Simulation summary

Task: estimate the r²SCAN result for La2CoAg (P4/mmm).
Answer: density 7.644 g/cm³, mean distance to the nearest neighbour 3.088 Å, lattice constant a 3.551 Å, lattice constant c 7.661 Å and shortest distance from Ag to another atom 3.317 Å

Experimentally, W3Ru2 (P42/mnm) has a density of 16.8 g/cm³ (approximate).
Q: What does r²SCAN give for W3Ru2 (R-3m)?
A: The density is 16.47 g/cm³, the mean distance to the nearest neighbour is 2.675 Å, the lattice constant a is 2.766 Å, the lattice constant c is 34.40 Å and the mean distance from the W site to its 12 nearest neighbours is 2.802 Å.

Task: estimate the r²SCAN result for Ti4CdSiC2 (P-6m2, no. 187).
Answer: density 5.324 g/cm³, mean distance to the nearest neighbour 2.297 Å, lattice constant a 3.070 Å, lattice constant c 13.60 Å and mean distance from the Cd site to its 12 nearest neighbours 3.058 Å

Task: estimate the PBEsol result for In5AlSb3As3 (P3m1, no. 156) (remark: doubtful).
Answer: density 5.404 g/cm³

Task: estimate the r²SCAN result for W2MoRh intermetallic (R-3m, no. 166).
Answer: density 15.20 g/cm³, mean distance to the nearest neighbour 2.750 Å, lattice constant a 2.755 Å, lattice constant c 28.25 Å and mean distance from the Rh site to its 12 nearest neighbours 2.752 Å

Q: What does PBEsol give for SrVS3 (Cmc21)?
A: The density is 3.967 g/cm³, the mean distance to the nearest neighbour is 2.430 Å, the lattice constant a is 6.506 Å, the lattice constant b is 11.09 Å, the lattice constant c is 5.448 Å and the mean distance from the Sr site to its 12 nearest neighbours is 3.254 Å.

Task: estimate the PBEsol result for MgHg5S6 (C222).
Answer: density 6.755 g/cm³, mean distance to the nearest neighbour 2.508 Å, lattice constant a 5.849 Å, lattice constant c 5.848 Å and mean distance from the Hg site to its 4 nearest neighbours 2.548 Å

Task: estimate the r²SCAN result for the strontium platinum antimonide SrPt4Sb6 (C2/c, no. 15).
Answer: density 9.831 g/cm³, mean distance to the nearest neighbour 2.677 Å, lattice constant a 9.283 Å, lattice constant b 8.963 Å, lattice constant c 12.98 Å and β of the conventional cell 91.42 °

Task: estimate the r²SCAN result for ordered AlP0.375Sb0.625 (P3m1, no. 156).
Answer: density 3.673 g/cm³, mean distance to the nearest neighbour 2.510 Å, lattice constant a 4.169 Å, lattice constant c 27.56 Å and mean distance from the Al site to its 4 nearest neighbours 2.567 Å

As measured, KH (Fm-3m) has a density of 1.43 g/cm³ (rock salt, X-ray density) and a = 5.7 Å (B1).
Q: What does PBEsol give for KH (Fm-3m)?
A: The density is 1.514 g/cm³, the mean distance to the nearest neighbour is 2.802 Å, the lattice constant a is 5.604 Å and the mean distance from the K site to its 6 nearest neighbours is 2.802 Å.

Task: estimate the PBEsol result for Nd2MnReSn2 intermetallic (P-4m2, no. 115).
Answer: density 9.089 g/cm³, mean distance to the nearest neighbour 2.845 Å, lattice constant a 4.432 Å, lattice constant c 7.135 Å and mean distance from the Sn site to its 4 nearest neighbours 2.714 Å

Q: What does r²SCAN give for Au3Cu intermetallic (P63/mmc, no. 194)?
A: The density is 16.83 g/cm³, the mean distance to the nearest neighbour is 2.777 Å, the lattice constant a is 5.618 Å, the lattice constant c is 4.725 Å and the shortest distance from Au to another atom is 2.766 Å.

Task: estimate the r²SCAN result for LaPtSn2Si (I4mm).
Answer: density 8.668 g/cm³, mean distance to the nearest neighbour 2.682 Å, lattice constant a 4.693 Å, lattice constant c 10.43 Å and mean distance from the Sn site to its 4 nearest neighbours 2.760 Å

Task: estimate the r²SCAN result for Mg4Ir3RhPt4Zn4 (P-43m, no. 215).
Answer: density 13.21 g/cm³, mean distance to the nearest neighbour 2.644 Å, lattice constant a 6.114 Å and mean distance from the Mg site to its 8 nearest neighbours 2.648 Å

Task: estimate the r²SCAN result for AuSe (gold monoselenide) (C2/c, no. 15).
Answer: density 10.04 g/cm³, mean distance to the nearest neighbour 2.489 Å, lattice constant a 6.170 Å, lattice constant b 4.769 Å, lattice constant c 6.591 Å and β of the conventional cell 109.7 °

Task: estimate the r²SCAN result for Ga3BAs4 (P3m1, no. 156).
Answer: density 5.263 g/cm³, mean distance to the nearest neighbour 2.311 Å, lattice constant a 3.846 Å, lattice constant c 12.80 Å and mean distance from the B site to its 4 nearest neighbours 2.261 Å

Q: What does r²SCAN give for the silver barium niobium oxide Ag2BaNb2O7 (I4/mmm, no. 139)?
A: The density is 6.346 g/cm³, the mean distance to the nearest neighbour is 2.108 Å, the lattice constant a is 4.005 Å, the lattice constant c is 21.23 Å and the mean distance from the Ag site to its 4 nearest neighbours is 2.378 Å.

Experiment gives unstrained Ti3InN (cubic, Pm-3m) a density of 6.15 g/cm³ (X-ray density).
Q: What does r²SCAN give for Ti3InN (Pm-3m) (-1.6% uniaxial strain along [001])?
A: The density is 6.145 g/cm³, the mean distance to the nearest neighbour is 2.260 Å, the shortest distance from In to its first shell of neighbours is 2.951 Å, the longest distance from In to its first shell of neighbours is 2.989 Å and the mean transverse strain is 0.931 %.

As measured, Cu3AsSe3 (mgriite, Fd-3m) has a density of 4.9 g/cm³ (calculated from X-ray cell).
Task: estimate the r²SCAN result for Cu3AsSe3 (R3c).
Answer: density 6.169 g/cm³, mean distance to the nearest neighbour 2.428 Å, lattice constant a 10.90 Å, lattice constant c 7.886 Å and mean distance from the Cu site to its 3 nearest neighbours 2.451 Å

Q: What does r²SCAN give for HfNbCGe (P-3m1, no. 164)?
A: The density is 9.825 g/cm³, the mean distance to the nearest neighbour is 2.367 Å, the lattice constant a is 3.268 Å, the lattice constant c is 13.01 Å and the mean distance from the Ge site to its 12 nearest neighbours is 3.026 Å.

Task: estimate the r²SCAN result for Nb5Sb (Cmmm).
Answer: density 8.793 g/cm³, mean distance to the nearest neighbour 2.859 Å, lattice constant a 4.581 Å, lattice constant b 13.73 Å, lattice constant c 3.520 Å and mean distance from the Sb site to its 14 nearest neighbours 3.083 Å

Task: estimate the r²SCAN result for Hg2SnSiAs4 (I-42m, no. 121).
Answer: density 6.684 g/cm³, mean distance to the nearest neighbour 2.487 Å, lattice constant a 5.858 Å, lattice constant c 12.27 Å and mean distance from the Hg site to its 4 nearest neighbours 2.631 Å

Task: estimate the HSE06 result for the zinc nickel oxide ZnNiO2 (Pmmm, no. 47).
Answer: density 6.875 g/cm³, mean distance to the nearest neighbour 2.112 Å, lattice constant a 2.986 Å, lattice constant b 2.989 Å, lattice constant c 4.224 Å and mean distance from the Zn site to its 6 nearest neighbours 2.112 Å

Q: What does r²SCAN give for AuCd5 intermetallic (P21/m, no. 11)?
A: The density is 10.00 g/cm³, the mean distance to the nearest neighbour is 2.937 Å, the lattice constant a is 4.179 Å, the lattice constant b is 8.858 Å, the lattice constant c is 6.840 Å and the β of the conventional cell is 95.55 °.

Q: What does HSE06+D3 give for SnHfBr6 (C2/m)?
A: The density is 4.702 g/cm³, the mean distance to the nearest neighbour is 2.645 Å, the lattice constant a is 6.972 Å, the lattice constant c is 6.891 Å, the β of the conventional cell is 106.9 ° and the mean distance from the Hf site to its 6 nearest neighbours is 2.603 Å.

Q: What does rVV10 give for C5H5F3GaN (P21/c, no. 14)?
A: The density is 2.167 g/cm³, the mean distance to the nearest neighbour is 1.297 Å, the lattice constant a is 4.915 Å, the lattice constant b is 15.53 Å, the lattice constant c is 8.812 Å and the β of the conventional cell is 110.3 °.

Q: What does r²SCAN give for CdHfO3 (cadmium hafnate) (I4/mcm, no. 140)?
A: The density is 8.884 g/cm³, the mean distance to the nearest neighbour is 2.123 Å, the lattice constant a is 5.610 Å, the lattice constant c is 8.050 Å and the mean distance from the Hf site to its 6 nearest neighbours is 2.059 Å.

Measurements on BiOF (P4/nmm) find a density of 9.21 g/cm³ (zavaritskite, calculated from X-ray cell) and a = 3.756, c = 6.234 Å (diffraction).
Task: estimate the PBEsol result for zavaritskite (BiOF) (P4/nmm).
Answer: density 8.949 g/cm³, mean distance to the nearest neighbour 2.417 Å, lattice constant a 3.970 Å, lattice constant c 5.744 Å and mean distance from the Bi site to its 8 nearest neighbours 2.455 Å

Task: estimate the rev-vdW-DF2 result for Cu2ZrTe3 (P21/m).
Answer: density 6.499 g/cm³, mean distance to the nearest neighbour 2.666 Å, lattice constant a 7.579 Å, lattice constant b 3.970 Å, lattice constant c 10.55 Å and β of the conventional cell 104.6 °

Q: What does PBEsol give for Nb7Mn intermetallic (I4/mmm, no. 139)?
A: The density is 8.844 g/cm³, the mean distance to the nearest neighbour is 2.764 Å, the lattice constant a is 4.530 Å, the lattice constant c is 12.91 Å and the mean distance from the Mn site to its 8 nearest neighbours is 2.747 Å.

Experimentally, unstrained CaH2 (Pnma) has a density of 1.9 g/cm³ (298 K).
Q: What does HSE06 give for CaH2 (calcium hydride) (Fm-3m, no. 225) (under biaxial strain of -1% in the (001) plane)?
A: The density is 1.779 g/cm³, the mean distance to the nearest neighbour is 2.337 Å, the shortest distance from Ca to its first shell of neighbours is 2.337 Å, the longest distance from Ca to its first shell of neighbours is 2.337 Å and the strain normal to the (001) plane is 0.378 %.

Task: estimate the r²SCAN result for Mn3Pd4 intermetallic (C2/m, no. 12) (remark: not the ground state).
Answer: density 9.199 g/cm³, mean distance to the nearest neighbour 2.642 Å, lattice constant a 9.046 Å, lattice constant b 4.004 Å, lattice constant c 5.931 Å and β of the conventional cell 97.06 °